{"compound": "ordered KTa0.5Nb0.5O3", "space_group": "No. 8", "system": "+2% [001] uniaxial strain", "method": "TASK", "remark": "doubtful", "directionally averaged hole effective mass (harmonic mean) [m0]": 1.653}
{"compound": "Ge3 In4 Pb1 Te4", "space_group": "No. 6", "method": "r2SCAN+D3(BJ)", "volume per atom [Å³ per atom]": 33}
{"compound": "Au1 C1 N1 O1", "space_group": "No. 148", "method": "rev-vdW-DF2", "volume per atom [Å³ per atom]": 18}
{"compound": "In1 Pd4 Sc2 Zn1", "space_group": "No. 166", "method": "PBEsol", "electronic density of states near the Fermi level (within about 0.2 eV) [states/eV per atom]": 0.539}
{"compound": "Ba2VO4", "space_group": "I4/mmm", "method": "PBEsol+DMFT", "highest long-lived on-site d-electron moment in the paramagnetic (PM) phase [μ_B]": 0.736, "largest instantaneous d-electron local moment [μ_B]": 1.585, "effective mass enhancement": 2.117}
{"compound": "Br1 Hg1", "space_group": "No. 139", "system": "in the HgCl lattice", "method": "rev-vdW-DF2", "directionally averaged hole effective mass (harmonic mean) [m0]": 0.530}
{"compound": "W3Co2Al3", "space_group": "P-62m", "system": "on the lattice of Ti3Co2Al3", "method": "r2SCAN+rVV10", "electronic density of states near the Fermi level (within about 0.2 eV) [states/eV per atom]": 0.743}
{"compound": "ordered In0.5Al0.5N", "space_group": "No. 26", "method": "PBEsol", "directionally averaged hole effective mass (harmonic mean) [m0]": 0.489, "Hill shear modulus [GPa]": 79.70, "Hill Young's modulus EH [GPa]": 206.1, "ν_VRH": 0.293, "empirically predicted hardness HV [GPa]": 12.04}
{"compound": "Sr2HfPtO6", "space_group": "Fm-3m", "method": "HSE06", "calculated band gap Eg [eV]": 3.7}
{"compound": "Cr3 Cs1 K2 Te6", "space_group": "No. 12", "system": "FM spin arrangement", "method": "PBEsol+SOC", "magnetization M [μB/atom]": 0.8}
{"compound": "Au1 Hg1 Sc1", "space_group": "No. 123", "method": "HSE06", "calculated band gap Eg [eV]": 0.0}
{"compound": "Rh1 Ti2", "space_group": "No. 139", "system": "-3% [001] uniaxial strain", "method": "r²SCAN", "volume per atom [Å³ per atom]": 15}
{"compound": "C1 Li1 N1", "space_group": "No. 59", "observed": "C1 Li1 N1 (Pnma): formation enthalpy -121 kJ/mol", "method": "HSE06", "formation enthalpy [eV per atom]": -0.2}
{"compound": "MoZn2Cu", "space_group": "I4/mmm", "method": "r²SCAN", "formation enthalpy [eV per atom]": 0.3}
{"compound": "Al6 As3 Ga1 P4", "space_group": "No. 160", "method": "r²SCAN", "volume per atom [Å³ per atom]": 21}
{"compound": "Li2 Mg1 Si1 Te4", "space_group": "No. 82", "method": "r²SCAN", "volume per atom [Å³ per atom]": 31}
{"compound": "Sc2InN", "space_group": "R-3m", "system": "+2% uniaxial strain along [0001]", "method": "AM05", "electronic density of states near the Fermi level (within about 0.2 eV) [states/eV per atom]": 0.531, "Fermi velocity averaged over the Fermi surface [10⁵ m/s]": 4.425}
{"compound": "Co2 Mn1 Pb1", "space_group": "No. 225", "system": "-1.5% [001] uniaxial strain", "method": "MS-B86bl", "volume per atom [Å³ per atom]": 14}
{"compound": "TiSSe", "system": "sheet, +1% uniaxial strain in its plane, at right angles to a shortest lattice vector", "method": "HSE06", "WF [eV]": 5.3}
{"compound": "W3VCrN5", "space_group": "R3m", "system": "at 4.5 GPa", "method": "r²SCAN", "remark": "not the ground state", "magnetization M [μB/atom]": 0.5}
{"compound": "gaspéite (NiCO3)", "system": "+1% [1-100] uniaxial strain", "method": "PBEsol", "remark": "not the ground state; doubtful", "CBM effective mass [m0]": 2.50}
{"compound": "Cu3 Ti2", "space_group": "No. 63", "observed": "Cu3 Ti2 (I4/mmm): volume 13.77 Å³/atom (diffraction)", "method": "EAM (force field)", "remark": "doubtful: it relaxed to a cell whose proportions differ from the given one's by over 8%", "volume per atom [Å³ per atom]": 14}
{"compound": "Cu3 Lu2 Y1", "space_group": "No. 123", "system": "in the YLu2Au3 lattice", "method": "r²SCAN", "calculated band gap Eg [eV]": 0.0}
{"compound": "Co7 Mn1", "space_group": "No. 225", "system": "+2% biaxial strain parallel to (001), zero out-of-plane strain", "method": "PBEsol", "magnetization M [μB/atom]": 1.6}